Calculated properties

PBE gives a (10-10) film of GaP (about 10 Å thick) a calculated smallest direct gap of 1.506 eV. PBE+D3(BJ) predicts that the (010) facet of monoclinic O₂Si [Cc] (13.2 Å film) has a calculated smallest direct gap of 1.586 eV. In the lab, bulk O2Si (P42/mnm) shows an optical gap of 8.75 eV (single crystal, 290 K, optical absorption threshold). HSE06 predicts that rocksalt PbS has a calculated smallest direct gap of 0.764 eV. Experimentally, it has a smallest direct gap of 0.41 eV (rocksalt, 300 K, direct). optB86b-vdW predicts that rhombohedral Cd₂ClI₃ [R-3m] has a calculated smallest direct gap of 1.878 eV. PBEsol+D3 gives In2PAs [R3m] (remark: doubtful: the gap is so narrow that the bands may be crossed or inverted) a calculated smallest direct gap of 0.033 eV. HSEsol gives the (100) facet of rutile (O₂Ti) (11.5 Å film) a calculated smallest direct gap of 3.616 eV. Experimentally, bulk O2Ti (rutile, P42/mnm) has a smallest direct gap of 3.2 eV. LDA gives ClKO₃ phase II [R3m] a calculated smallest direct gap of 5.091 eV. When ClKO3 (P21/m) is measured, the band gap is 8.0 eV (reflection and photoemission yield spectra). LDA gives the (11-20) surface of ScCu2AlO4 [P-3m1] (6.0 Å film) a calculated smallest direct gap of 1.862 eV. r2SCAN predicts that the (001) facet of B1 MgS (15.5 Å film) has a calculated smallest direct gap of 3.780 eV. HSE06@PBE gives the (110) facet of beta-AlGaO₃ (5.8 Å film) a calculated smallest direct gap of 4.896 eV. In the lab, AlGaO3 (alloy, R-3c) shows a band gap of 6.45 eV (film, XPS energy-loss onset). HSE06 gives a two-dimensional crystal of hexagonal BN [P-6m2] (1 layer) a calculated smallest direct gap of 6.123 eV. Experiment gives BN (hexagonal (layered), P63/mmc) a smallest direct gap of 6.42 eV (film, 300 K, photocurrent excitation spectroscopy). PBE0@PBE predicts that the (11-20) facet of rhombohedral MgO₂Zn [R-3m] (7.6 Å film) has a calculated smallest direct gap of 3.251 eV. Measurements on MgO2Zn (alloy, P63mc) find a band gap of 4.5 eV (film).